Relaxed structures from a DFT study of vanadium (V, which isn't a vacancy) on Sb's site in Sb2Se3 (Pnma)

They can include metastable forms and reference structures, such as a clean host or a free molecule. Learned potentials proposed many of the starting structures, and made any amorphous part.

A periodic cell (Sb23Se36V, atomic moments summing to 1.8 μB), relaxed in r2SCAN+rVV10 with forces of up to 0.18 eV/Å left:
60
Lattice="0 0 -11.609 0 -11.9659 0 -12.0115 0 0" pbc="T T T"
Sb -4.252 -8.96 -11.221
Sb -4.315 -4.958 -11.16
Sb -4.245 -0.968 -11.213
Se -10.449 -9.031 -10.965
Se -10.496 -5.034 -10.972
Se -10.474 -1.055 -10.953
Se -6.716 -0.783 -10.351
Se -6.725 -9.161 -10.349
Se -6.669 -4.986 -10.073
Sb -11.672 -11.01 -9.631
Sb -11.676 -7.034 -9.64
Sb -11.704 -3.035 -9.632
Se -3.469 -10.955 -9.391
Se -3.521 -7.034 -9.378
Se -3.548 -2.922 -9.362
Se -9.534 -3.014 -8.052
Se -9.511 -10.99 -8.038
Se -9.52 -6.998 -8.049
Sb -5.624 -10.942 -7.766
Sb -5.682 -6.964 -7.783
Sb -5.715 -2.961 -7.76
Se -0.65 -8.98 -7.274
Se -0.656 -4.997 -7.28
Se -0.656 -0.998 -7.277
Se -4.517 -4.955 -6.492
Se -4.466 -8.949 -6.417
Se -4.487 -0.963 -6.404
Sb -10.273 -8.997 -6.244
Sb -10.276 -5.008 -6.247
Sb -10.279 -1.027 -6.245
Sb -1.737 -10.954 -5.34
Sb -1.746 -6.976 -5.348
Sb -1.744 -2.973 -5.348
Se -7.539 -10.984 -5.182
Se -7.584 -2.962 -5.153
Se -7.577 -7.026 -5.149
Se -11.365 -10.976 -4.295
Se -11.382 -6.975 -4.3
Se -11.377 -3.011 -4.305
Sb -6.379 -9.012 -3.789
Sb -6.469 -4.995 -3.767
Sb -6.382 -0.979 -3.789
Se -2.477 -8.965 -3.53
Se -2.541 -4.978 -3.547
Se -2.471 -0.989 -3.532
Se -8.599 -4.971 -2.233
Se -8.451 -9.191 -2.092
Se -8.457 -0.77 -2.065
Sb -0.295 -8.939 -1.988
Sb -0.379 -4.963 -1.979
Sb -0.295 -0.978 -1.974
Se -5.172 -10.964 -1.667
Se -5.382 -6.947 -1.496
Se -5.38 -3.012 -1.497
V -7.292 -10.952 -0.574
Se -1.459 -10.934 -0.619
Se -1.541 -6.97 -0.622
Se -1.545 -2.94 -0.621
Sb -7.77 -7.071 -0.44
Sb -7.767 -2.893 -0.44

A periodic cell (Sb23Se36V, charge -2, atomic moments summing to 3 μB), relaxed in r2SCAN+rVV10:
60
Lattice="0 0 -11.609 0 -11.9659 0 -12.0115 0 0" pbc="T T T"
Sb -4.348 -0.723 -11.362
Se -10.063 -9.72 -11.276
Sb -4.295 -8.827 -11.326
Sb -4.3 -4.758 -11.104
Se -10.5 -5.182 -10.905
Se -10.508 -1.336 -10.914
Se -6.689 -8.886 -10.277
Se -6.769 -0.644 -10.325
Se -6.677 -4.815 -10.065
Sb -11.573 -11.167 -9.778
Sb -11.733 -7.137 -9.592
Sb -11.77 -3.248 -9.601
Se -3.514 -10.799 -9.464
Se -3.487 -6.83 -9.401
Se -3.56 -2.751 -9.381
Se -9.507 -11.157 -7.988
Se -9.557 -7.146 -8.018
Se -9.571 -3.182 -8.006
Sb -5.639 -6.79 -7.854
Sb -5.621 -10.775 -7.819
Sb -5.693 -2.798 -7.792
Se -0.693 -9.123 -7.195
Se -0.69 -5.156 -7.185
Se -0.707 -1.148 -7.209
Se -4.447 -8.784 -6.477
Se -4.546 -4.774 -6.448
Se -4.477 -0.797 -6.448
Sb -10.288 -9.177 -6.232
Sb -10.298 -5.183 -6.178
Sb -10.31 -1.208 -6.228
Sb -1.759 -11.118 -5.283
Sb -1.747 -7.194 -5.265
Sb -1.759 -3.186 -5.346
Se -7.533 -10.8 -5.153
Se -7.532 -6.851 -5.207
Se -7.595 -2.797 -5.15
Se -11.368 -11.137 -4.238
Se -11.364 -7.129 -4.231
Se -11.406 -3.146 -4.235
Sb -6.346 -8.82 -3.795
Sb -6.492 -4.837 -3.784
Sb -6.457 -0.826 -3.709
Se -2.47 -9.121 -3.456
Se -2.547 -5.134 -3.476
Se -2.508 -1.144 -3.487
Se -8.457 -8.881 -2.216
Se -8.631 -4.824 -2.249
Se -8.537 -0.66 -2.073
Sb -0.184 -9.149 -1.954
Sb -0.356 -5.123 -1.956
Sb -0.317 -1.153 -1.988
Se -5.32 -10.779 -1.554
Se -5.387 -6.76 -1.535
Se -5.428 -2.831 -1.523
Se -1.454 -11.077 -0.585
Se -1.444 -7.156 -0.591
Se -1.542 -3.116 -0.579
Sb -7.773 -6.887 -0.485
V -7.667 -10.702 -0.429
Sb -7.8 -2.709 -0.424

A periodic cell (Sb23Se36V, charge -1, atomic moments summing to 2.5 μB), relaxed in r2SCAN+rVV10:
60
Lattice="0 0 -11.609 0 -11.9659 0 -12.0115 0 0" pbc="T T T"
Sb -4.27 -8.995 -11.344
Sb -4.267 -0.923 -11.328
Sb -4.285 -4.949 -11.1
Se -10.453 -9.045 -10.963
Se -10.502 -5.037 -10.955
Se -10.481 -1.055 -10.95
Se -6.678 -9.084 -10.306
Se -6.68 -0.842 -10.306
Se -6.649 -4.972 -10.05
Sb -11.678 -11.018 -9.616
Sb -11.679 -7.04 -9.619
Sb -11.706 -3.044 -9.608
Se -3.483 -10.943 -9.455
Se -3.48 -6.998 -9.388
Se -3.502 -2.937 -9.371
Se -9.504 -7.013 -8.055
Se -9.52 -3.019 -8.055
Se -9.513 -10.995 -8.034
Sb -5.587 -10.928 -7.806
Sb -5.616 -6.947 -7.824
Sb -5.647 -2.952 -7.794
Se -0.642 -8.993 -7.27
Se -0.643 -5.008 -7.299
Se -0.647 -1.006 -7.274
Se -4.445 -8.94 -6.437
Se -4.528 -4.942 -6.436
Se -4.45 -0.947 -6.443
Sb -10.267 -5.023 -6.252
Sb -10.257 -9.002 -6.234
Sb -10.262 -1.043 -6.236
Sb -1.743 -10.964 -5.345
Sb -1.747 -6.983 -5.345
Sb -1.75 -2.985 -5.347
Se -7.55 -10.975 -5.172
Se -7.574 -7.021 -5.162
Se -7.582 -2.95 -5.164
Se -11.362 -10.985 -4.3
Se -11.37 -6.982 -4.313
Se -11.368 -3.021 -4.326
Sb -6.422 -9 -3.75
Sb -6.5 -4.991 -3.777
Sb -6.428 -0.98 -3.75
Se -2.475 -8.966 -3.537
Se -2.518 -4.986 -3.54
Se -2.471 -1.009 -3.54
Se -8.624 -4.97 -2.237
Se -8.494 -9.107 -2.101
Se -8.494 -0.839 -2.083
Sb -0.279 -8.941 -1.995
Sb -0.34 -4.966 -1.969
Sb -0.283 -0.993 -1.979
Se -5.24 -10.955 -1.561
Se -5.407 -6.942 -1.522
Se -5.41 -2.993 -1.508
Se -1.447 -10.945 -0.636
Se -1.515 -6.964 -0.631
Se -1.525 -2.961 -0.627
V -7.532 -10.951 -0.42
Sb -7.774 -7.06 -0.433
Sb -7.782 -2.893 -0.426

A periodic cell (Sb23Se36V, charge +1, atomic moments summing to 1 μB), relaxed in r2SCAN+rVV10 with forces of up to 0.12 eV/Å left:
60
Lattice="0 0 -11.609 0 -11.9659 0 -12.0115 0 0" pbc="T T T"
Sb -4.328 -4.97 -11.2
Sb -4.197 -8.922 -11.128
Sb -4.208 -1.022 -11.108
Se -10.444 -9.008 -10.972
Se -10.498 -5.027 -10.994
Se -10.471 -1.054 -10.967
Se -6.722 -9.214 -10.409
Se -6.728 -0.747 -10.394
Se -6.672 -4.996 -10.075
Sb -11.661 -10.996 -9.651
Sb -11.671 -7.022 -9.653
Sb -11.701 -3.025 -9.652
Se -3.473 -10.964 -9.325
Se -3.529 -7.041 -9.339
Se -3.561 -2.928 -9.321
Se -9.517 -10.981 -8.038
Se -9.526 -6.989 -8.045
Se -9.549 -3.008 -8.049
Sb -5.673 -10.944 -7.768
Sb -5.735 -6.97 -7.771
Sb -5.773 -2.979 -7.76
Se -0.671 -8.968 -7.282
Se -0.674 -4.985 -7.27
Se -0.676 -0.994 -7.286
Se -4.535 -4.964 -6.526
Se -4.505 -8.951 -6.394
Se -4.542 -0.977 -6.391
Sb -10.303 -8.992 -6.252
Sb -10.307 -1.015 -6.252
Sb -10.298 -4.999 -6.25
Sb -1.749 -6.968 -5.352
Sb -1.751 -2.969 -5.353
Sb -1.744 -10.951 -5.343
Se -7.574 -10.988 -5.193
Se -7.57 -7.015 -5.129
Se -7.591 -2.986 -5.145
Se -11.379 -10.969 -4.296
Se -11.396 -6.964 -4.286
Se -11.392 -3.005 -4.298
Sb -6.35 -9.007 -3.887
Sb -6.36 -0.998 -3.893
Sb -6.428 -4.991 -3.713
Se -2.569 -4.97 -3.554
Se -2.482 -8.959 -3.535
Se -2.488 -0.983 -3.537
Se -8.586 -4.98 -2.23
Se -8.343 -9.259 -2.033
Sb -0.315 -8.935 -1.98
Sb -0.415 -4.957 -1.987
Sb -0.323 -0.972 -1.967
Se -8.358 -0.724 -2.012
Se -5.103 -10.973 -1.754
Se -5.348 -6.952 -1.476
Se -5.361 -3.02 -1.473
V -7.087 -10.97 -0.672
Se -1.478 -10.926 -0.605
Se -1.557 -6.968 -0.61
Se -1.569 -2.925 -0.608
Sb -7.75 -7.069 -0.428
Sb -7.764 -2.912 -0.433

A periodic cell (Sb23Se36V, charge +2), relaxed in r2SCAN+rVV10:
60
Lattice="0 0 -11.609 0 -11.9659 0 -12.0115 0 0" pbc="T T T"
Sb -4.325 -5.243 -11.22
Sb -4.241 -9.212 -11.098
Sb -4.186 -1.284 -11.125
Se -10.464 -8.811 -10.967
Se -10.482 -4.827 -11
Se -10.442 -0.841 -10.956
Se -6.807 -9.463 -10.435
Se -6.756 -0.934 -10.43
Se -6.721 -5.201 -10.136
Sb -11.661 -10.817 -9.636
Sb -11.645 -6.82 -9.629
Sb -11.664 -2.821 -9.638
Se -3.593 -7.266 -9.354
Se -3.505 -11.182 -9.307
Se -3.574 -3.158 -9.319
Se -9.517 -10.781 -8.014
Se -9.508 -6.797 -8.025
Se -9.523 -2.825 -8.026
Sb -5.787 -3.176 -7.754
Sb -5.718 -11.143 -7.74
Sb -5.778 -7.175 -7.728
Se -0.68 -8.768 -7.279
Se -0.676 -4.801 -7.26
Se -0.675 -0.812 -7.289
Se -4.535 -5.171 -6.538
Se -4.532 -9.155 -6.385
Se -4.55 -1.172 -6.394
Sb -10.311 -8.786 -6.251
Sb -10.306 -4.782 -6.23
Sb -10.313 -0.807 -6.236
Sb -1.72 -10.745 -5.329
Sb -1.743 -6.759 -5.337
Sb -1.723 -2.773 -5.342
Se -7.568 -11.185 -5.189
Se -7.549 -7.213 -5.075
Se -7.552 -3.19 -5.133
Se -11.36 -10.786 -4.277
Se -11.371 -2.815 -4.271
Se -11.41 -6.77 -4.235
Sb -6.329 -9.213 -3.866
Sb -6.315 -1.196 -3.925
Sb -6.355 -5.185 -3.688
Se -2.513 -8.79 -3.527
Se -2.583 -4.782 -3.546
Se -2.485 -0.799 -3.535
Se -8.544 -5.164 -2.215
Se -8.33 -9.518 -2
Sb -0.351 -8.757 -1.966
Sb -0.432 -4.791 -1.985
Se -8.319 -0.921 -2.012
Sb -0.335 -0.783 -1.948
Se -5.157 -11.224 -1.68
Se -5.332 -7.18 -1.495
Se -5.326 -3.221 -1.493
V -7.142 -11.257 -0.655
Se -1.496 -10.742 -0.57
Se -1.561 -6.779 -0.588
Se -1.569 -2.719 -0.567
Sb -7.733 -7.296 -0.433
Sb -7.715 -3.209 -0.424

A periodic cell (Sb23Se36V, atomic moments summing to 1.8 μB), relaxed in r2SCAN+rVV10 with forces of up to 0.23 eV/Å left:
60
Lattice="0 0 -11.609 0 -11.9659 0 -12.0115 0 0" pbc="T T T"
Sb -4.287 -8.828 -11.294
Sb -4.305 -0.75 -11.325
Sb -4.315 -4.794 -11.148
Se -10.407 -9.267 -11
Se -10.503 -5.197 -10.971
Se -10.529 -1.232 -10.951
Se -6.753 -8.979 -10.353
Se -6.775 -0.61 -10.373
Se -6.714 -4.838 -10.129
Sb -11.683 -11.173 -9.619
Sb -11.617 -7.223 -9.632
Sb -11.723 -3.213 -9.593
Se -3.522 -10.804 -9.435
Se -3.558 -6.865 -9.398
Se -3.609 -2.787 -9.394
Se -9.538 -3.18 -8.052
Se -9.524 -11.162 -8.033
Se -9.482 -7.179 -8.042
Sb -5.647 -10.803 -7.787
Sb -5.696 -6.831 -7.8
Sb -5.734 -2.81 -7.771
Se -0.652 -9.145 -7.277
Se -0.653 -5.187 -7.319
Se -0.675 -1.172 -7.296
Se -4.573 -4.802 -6.467
Se -4.487 -8.811 -6.447
Se -4.5 -0.82 -6.444
Sb -10.287 -5.214 -6.25
Sb -10.278 -9.205 -6.226
Sb -10.298 -1.225 -6.244
Sb -1.741 -11.128 -5.351
Sb -1.744 -7.154 -5.345
Sb -1.754 -3.149 -5.346
Se -7.56 -10.839 -5.176
Se -7.591 -6.888 -5.133
Se -7.617 -2.799 -5.111
Se -11.369 -11.14 -4.299
Se -11.376 -7.139 -4.293
Se -11.382 -3.178 -4.318
Sb -6.395 -8.876 -3.762
Sb -6.47 -4.854 -3.787
Sb -6.423 -0.823 -3.726
Se -2.489 -9.125 -3.544
Se -2.54 -5.139 -3.547
Se -2.502 -1.151 -3.546
Se -8.61 -4.823 -2.228
Se -8.492 -9.014 -2.113
Sb -0.308 -9.101 -1.992
Sb -0.376 -5.112 -1.976
Sb -0.328 -1.139 -1.961
Se -8.515 -0.599 -2.035
Se -5.274 -10.8 -1.579
Se -5.399 -6.804 -1.548
Se -5.409 -2.841 -1.526
Se -1.499 -11.094 -0.631
Se -1.526 -7.124 -0.621
Se -1.566 -3.104 -0.622
V -7.502 -10.724 -0.48
Sb -7.772 -6.83 -0.463
Sb -7.779 -2.724 -0.426

A periodic cell (Sb23Se36V, atomic moments summing to 1.8 μB), relaxed in r2SCAN+rVV10 with forces of up to 0.29 eV/Å left:
60
Lattice="0 0 -11.609 0 -11.9659 0 -12.0115 0 0" pbc="T T T"
Sb -4.269 -9.014 -11.325
Sb -4.268 -0.931 -11.304
Sb -4.298 -4.971 -11.143
Se -10.467 -9.011 -10.973
Se -10.51 -5.019 -10.98
Se -10.48 -1.024 -10.963
Se -6.739 -9.151 -10.366
Se -6.732 -0.79 -10.353
Se -6.694 -4.988 -10.121
Sb -11.675 -10.987 -9.618
Sb -11.68 -7.011 -9.621
Sb -11.693 -3.01 -9.62
Se -3.496 -10.952 -9.43
Se -3.555 -7.016 -9.394
Se -3.574 -2.943 -9.385
Se -9.512 -6.98 -8.058
Se -9.525 -2.991 -8.059
Se -9.51 -10.969 -8.045
Sb -5.625 -10.938 -7.79
Sb -5.684 -6.969 -7.804
Sb -5.705 -2.957 -7.775
Se -0.649 -8.961 -7.283
Se -0.651 -4.976 -7.297
Se -0.648 -0.982 -7.29
Se -4.555 -4.954 -6.462
Se -4.477 -0.957 -6.451
Se -4.479 -8.947 -6.439
Sb -10.275 -4.991 -6.255
Sb -10.271 -8.975 -6.245
Sb -10.274 -1.001 -6.24
Sb -1.74 -10.935 -5.361
Sb -1.754 -6.95 -5.356
Sb -1.749 -2.953 -5.355
Se -7.544 -10.985 -5.178
Se -7.601 -7.032 -5.112
Se -7.603 -2.948 -5.122
Se -11.367 -10.955 -4.316
Se -11.384 -6.959 -4.322
Se -11.377 -2.988 -4.322
Sb -6.387 -9.019 -3.76
Sb -6.462 -4.997 -3.789
Sb -6.39 -0.978 -3.762
Se -2.535 -4.954 -3.556
Se -2.487 -8.948 -3.55
Se -2.488 -0.968 -3.548
Se -8.599 -4.966 -2.221
Se -8.465 -9.207 -2.074
Se -8.462 -0.771 -2.056
Sb -0.318 -8.916 -1.983
Sb -0.376 -4.939 -1.971
Sb -0.316 -0.958 -1.98
Se -5.214 -10.959 -1.595
Se -5.397 -6.962 -1.53
Se -5.389 -2.996 -1.519
Se -1.489 -10.914 -0.631
Se -1.557 -6.941 -0.631
Se -1.56 -2.92 -0.634
V -7.431 -10.96 -0.483
Sb -7.769 -7.042 -0.448
Sb -7.759 -2.925 -0.441

A periodic cell (Sb47Se72V, charge +2), relaxed in r2SCAN+rVV10:
120
Lattice="0 11.9659 11.609 0 11.9659 -11.609 -12.0115 0 11.609" pbc="T T T"
Se -0.643 10.967 -7.303
Se -0.648 14.955 -7.295
Sb -1.724 8.968 -5.339
Sb -1.716 12.957 -5.316
Sb -6.345 10.973 -3.759
Se -2.553 6.979 -3.553
Se -2.527 10.966 -3.522
Se -2.529 14.946 -3.524
Se -8.53 10.959 -2.227
Sb -0.324 2.997 -1.984
Sb -0.395 6.979 -1.983
Sb -0.358 10.964 -1.958
Sb -0.36 14.946 -1.962
Sb -0.396 18.932 -1.985
Se -5.369 12.96 -1.452
Se -5.372 8.96 -1.447
Se -5.37 16.969 -1.448
Se -1.537 4.962 -0.606
Se -1.55 8.974 -0.597
Se -1.533 12.956 -0.585
Se -1.551 16.944 -0.599
Se -1.538 20.957 -0.605
Sb -7.778 8.927 -0.416
Sb -7.769 12.964 -0.436
Sb -4.285 6.967 0.405
Sb -4.285 18.977 0.4
Sb -4.262 10.967 0.485
Sb -4.26 14.967 0.481
Se -10.462 10.963 0.632
Se -6.667 6.908 1.48
Se -6.648 10.956 1.548
Se -6.644 14.976 1.549
Sb -11.653 12.968 1.971
Se -3.555 4.911 2.263
Se -3.505 8.955 2.283
Se -3.482 12.966 2.307
Se -3.51 16.978 2.277
Se -3.552 21.02 2.266
Se -9.473 8.974 3.556
Se -9.487 12.965 3.555
Se -9.472 16.951 3.557
Sb -5.705 8.933 3.753
Sb -5.715 12.967 3.754
Sb -5.704 17.007 3.754
Sb -5.741 4.939 3.946
Sb -5.747 20.997 3.949
Se -0.641 6.963 4.323
Se -0.641 10.961 4.313
Se -0.641 14.959 4.316
Se -0.636 18.958 4.319
Se -4.496 6.904 5.134
Se -4.496 19.032 5.132
Se -4.452 2.958 5.224
Se -4.545 10.935 5.185
Se -4.549 14.998 5.184
Se -4.451 22.967 5.226
Sb -10.281 10.966 5.35
Sb -10.269 6.977 5.361
Sb -10.283 14.962 5.351
Sb -10.275 18.947 5.366
Sb -1.731 8.983 6.242
Sb -1.73 12.96 6.248
Sb -1.727 16.939 6.24
Sb -1.731 4.988 6.271
Se -7.588 12.965 6.399
Se -7.52 0.997 6.467
Se -7.52 4.97 6.456
Se -7.577 8.981 6.501
Se -7.582 16.943 6.501
Se -7.517 20.951 6.456
Se -11.369 4.999 7.303
Se -11.365 8.969 7.329
Se -11.349 12.962 7.333
Se -11.372 16.95 7.335
Sb -6.288 10.982 7.616
Sb -6.29 14.942 7.616
Sb -6.345 2.982 7.849
Sb -6.345 6.982 7.853
Sb -6.345 18.932 7.855
Se -2.497 14.962 8.05
Se -2.559 6.981 8.058
Se -2.5 10.96 8.053
Se -8.535 2.998 9.377
Se -8.521 6.996 9.378
Se -8.522 18.925 9.377
Sb -0.326 10.95 9.625
Se -8.286 11.287 9.57
Se -8.284 14.642 9.572
Se -5.127 12.961 9.849
Se -5.305 8.968 10.079
Se -5.303 16.959 10.09
V -7.088 12.961 10.899
Se -1.477 12.959 10.984
Sb -7.678 9.069 11.148
Sb -7.776 5.024 11.19
Sb -7.68 16.853 11.15
Sb -4.169 10.945 12.102
Sb -4.168 14.987 12.097
Se -10.463 2.999 12.238
Se -10.471 6.989 12.226
Se -10.446 10.959 12.237
Se -10.443 14.963 12.233
Se -10.47 18.937 12.224
Se -6.729 11.254 12.745
Se -6.724 14.674 12.747
Se -6.672 7.052 13.078
Sb -11.64 4.998 13.597
Sb -11.649 8.989 13.58
Sb -11.617 12.966 13.579
Sb -11.642 16.941 13.578
Sb -11.643 20.934 13.598
Se -3.504 12.962 13.886
Se -9.489 8.968 15.175
Se -9.464 12.962 15.179
Se -9.48 16.95 15.169
Sb -5.671 12.964 15.558
Sb -10.27 10.968 16.974
Sb -10.269 14.957 16.973
Se -11.372 8.959 18.911
Se -11.369 12.963 18.918

A periodic cell (Sb47Se72V, atomic moments summing to 1.8 μB), relaxed in r2SCAN+rVV10:
120
Lattice="0 11.9659 11.609 0 11.9659 -11.609 -12.0115 0 11.609" pbc="T T T"
Se -0.634 10.976 -7.308
Se -0.64 14.962 -7.303
Sb -1.732 8.983 -5.364
Sb -1.728 12.968 -5.356
Sb -6.369 10.973 -3.805
Se -2.537 6.988 -3.564
Se -2.519 10.971 -3.552
Se -2.523 14.957 -3.55
Se -8.535 10.969 -2.245
Sb -0.324 3.005 -2.001
Sb -0.368 6.986 -1.992
Sb -0.342 10.972 -1.987
Sb -0.342 14.956 -1.991
Sb -0.368 18.943 -1.991
Se -5.372 8.969 -1.49
Se -5.368 12.974 -1.489
Se -5.376 16.978 -1.495
Se -1.535 4.983 -0.634
Se -1.536 8.984 -0.629
Se -1.525 12.965 -0.63
Se -1.535 16.945 -0.629
Se -1.534 20.951 -0.633
Sb -7.754 8.942 -0.44
Sb -7.751 12.971 -0.442
Sb -4.284 6.981 0.437
Sb -4.264 10.976 0.445
Sb -4.267 14.986 0.444
Sb -4.286 18.982 0.432
Se -10.462 10.97 0.627
Se -6.649 6.966 1.51
Se -6.643 10.976 1.502
Se -6.645 14.974 1.5
Sb -11.644 12.972 1.971
Se -3.531 4.936 2.217
Se -3.477 12.977 2.244
Se -3.532 21.013 2.213
Se -3.483 8.977 2.255
Se -3.484 16.979 2.25
Se -9.476 8.979 3.54
Se -9.47 12.971 3.546
Se -9.481 16.96 3.547
Sb -5.677 4.985 3.843
Sb -5.667 8.988 3.788
Sb -5.642 12.98 3.82
Sb -5.666 16.971 3.787
Sb -5.675 20.972 3.836
Se -0.638 6.98 4.305
Se -0.641 10.972 4.309
Se -0.639 14.962 4.307
Se -0.63 18.953 4.295
Se -4.493 6.951 5.14
Se -4.493 19.003 5.137
Se -4.458 2.985 5.174
Se -4.475 10.969 5.182
Se -4.468 14.984 5.172
Se -4.457 22.96 5.176
Sb -10.26 6.988 5.35
Sb -10.261 10.974 5.348
Sb -10.266 14.961 5.352
Sb -10.267 18.947 5.357
Sb -1.739 4.99 6.25
Sb -1.739 8.984 6.244
Sb -1.739 12.97 6.248
Sb -1.735 16.952 6.24
Se -7.536 1.005 6.434
Se -7.543 4.985 6.421
Se -7.536 12.98 6.418
Se -7.541 20.96 6.417
Se -7.566 9.006 6.455
Se -7.568 16.946 6.452
Se -11.366 5.002 7.289
Se -11.361 8.975 7.292
Se -11.356 12.966 7.3
Se -11.367 16.957 7.298
Sb -6.368 3 7.805
Sb -6.402 6.999 7.808
Sb -6.369 11.002 7.797
Sb -6.356 14.95 7.796
Sb -6.399 18.942 7.802
Se -2.505 14.974 8.05
Se -2.542 6.984 8.052
Se -2.506 10.966 8.052
Se -8.536 3.008 9.363
Se -8.555 7.007 9.355
Se -8.551 18.941 9.354
Se -8.432 11.19 9.518
Se -8.421 14.767 9.506
Sb -0.326 10.963 9.611
Se -5.216 12.975 9.957
Se -5.375 8.984 10.09
Se -5.379 16.967 10.1
Se -1.47 12.97 10.982
V -7.339 12.977 11.055
Sb -7.758 5.035 11.166
Sb -7.757 9.095 11.162
Sb -7.766 16.856 11.157
Sb -4.239 11 11.966
Sb -4.251 14.96 11.979
Se -10.461 3.007 12.235
Se -10.478 6.99 12.232
Se -10.462 10.977 12.234
Se -10.458 14.948 12.227
Se -10.477 18.949 12.23
Se -6.702 11.172 12.86
Se -6.715 14.774 12.865
Se -6.653 7.017 13.116
Sb -11.653 4.996 13.59
Sb -11.655 8.987 13.591
Sb -11.647 12.968 13.592
Sb -11.644 16.948 13.587
Sb -11.655 20.944 13.592
Se -3.496 12.975 13.808
Se -9.485 8.979 15.158
Se -9.48 12.964 15.169
Se -9.476 16.951 15.154
Sb -5.63 12.973 15.446
Sb -10.267 10.969 16.97
Sb -10.266 14.962 16.969
Se -11.372 8.971 18.903
Se -11.366 12.968 18.908

A periodic cell (Sb47Se72V, charge -1, atomic moments summing to 2.5 μB), relaxed in r2SCAN+rVV10:
120
Lattice="0 11.9659 11.609 0 11.9659 -11.609 -12.0115 0 11.609" pbc="T T T"
Se -0.64 10.982 -7.328
Se -0.645 14.967 -7.322
Sb -1.745 8.99 -5.396
Sb -1.745 12.974 -5.387
Sb -6.382 10.982 -3.842
Se -2.535 6.996 -3.582
Se -2.525 10.976 -3.578
Se -2.528 14.962 -3.573
Se -8.543 10.983 -2.269
Sb -0.333 3.017 -2.025
Sb -0.363 6.996 -2.012
Sb -0.347 10.978 -2.008
Sb -0.347 14.96 -2.01
Sb -0.363 18.946 -2.008
Se -5.38 8.983 -1.52
Se -5.37 12.981 -1.51
Se -5.381 16.981 -1.521
Se -1.539 5 -0.663
Se -1.541 8.991 -0.654
Se -1.538 12.968 -0.656
Se -1.538 20.948 -0.659
Se -1.537 16.947 -0.65
Sb -7.755 8.951 -0.471
Sb -7.75 12.977 -0.462
Sb -4.273 6.974 0.45
Sb -4.278 10.98 0.428
Sb -4.276 14.992 0.428
Sb -4.275 19.002 0.445
Se -10.47 10.974 0.61
Se -6.649 6.99 1.493
Se -6.653 10.984 1.483
Se -6.652 14.979 1.482
Sb -11.652 12.976 1.953
Se -3.51 4.965 2.191
Se -3.482 8.99 2.24
Se -3.486 12.984 2.226
Se -3.481 16.978 2.237
Se -3.511 21.006 2.189
Se -9.488 8.986 3.523
Se -9.477 12.976 3.525
Se -9.493 16.963 3.527
Sb -5.639 5.004 3.767
Sb -5.662 9 3.792
Sb -5.643 12.987 3.822
Sb -5.661 16.973 3.784
Sb -5.642 20.971 3.765
Se -0.647 6.986 4.284
Se -0.652 10.976 4.296
Se -0.647 14.965 4.292
Se -0.636 18.956 4.274
Se -4.465 2.998 5.131
Se -4.502 6.977 5.147
Se -4.501 18.992 5.139
Se -4.465 22.968 5.128
Se -4.466 10.983 5.161
Se -4.465 14.985 5.159
Sb -10.264 6.997 5.334
Sb -10.265 10.983 5.337
Sb -10.269 14.962 5.339
Sb -10.275 18.946 5.341
Sb -1.754 4.992 6.222
Sb -1.758 8.984 6.229
Sb -1.757 12.976 6.232
Sb -1.749 16.96 6.223
Se -7.554 1.014 6.404
Se -7.562 4.987 6.401
Se -7.571 9.016 6.437
Se -7.558 12.981 6.432
Se -7.573 16.947 6.435
Se -7.564 20.974 6.398
Se -11.376 5.009 7.27
Se -11.372 8.987 7.262
Se -11.368 12.971 7.274
Se -11.38 16.955 7.271
Sb -6.382 3.006 7.769
Sb -6.417 6.998 7.774
Sb -6.411 11.005 7.848
Sb -6.409 14.954 7.845
Sb -6.416 18.958 7.768
Se -2.541 6.984 8.038
Se -2.519 10.973 8.038
Se -2.52 14.98 8.035
Se -8.543 3.01 9.342
Se -8.564 7.009 9.34
Se -8.562 18.953 9.337
Se -8.502 11.142 9.487
Se -8.5 14.823 9.483
Sb -0.334 10.966 9.588
Se -5.278 12.986 10.03
Se -5.396 8.982 10.073
Se -5.399 16.983 10.074
Se -1.479 12.977 10.955
Sb -7.756 5.04 11.139
Sb -7.778 9.11 11.149
Sb -7.781 16.855 11.146
V -7.558 12.985 11.161
Sb -4.278 11.054 11.849
Sb -4.277 14.92 11.848
Se -10.469 3.012 12.218
Se -10.485 6.995 12.22
Se -10.473 10.993 12.222
Se -10.467 14.938 12.219
Se -10.482 18.95 12.22
Se -6.693 11.138 12.891
Se -6.69 14.831 12.89
Se -6.65 7.008 13.102
Sb -11.667 5 13.57
Sb -11.663 8.991 13.578
Sb -11.672 12.97 13.587
Sb -11.651 16.95 13.578
Sb -11.668 20.948 13.572
Se -3.498 12.984 13.741
Se -9.493 8.984 15.142
Se -9.482 16.951 15.14
Se -9.499 12.968 15.153
Sb -5.616 12.986 15.354
Sb -10.277 10.97 16.957
Sb -10.273 14.967 16.958
Se -11.384 8.972 18.886
Se -11.38 12.972 18.893
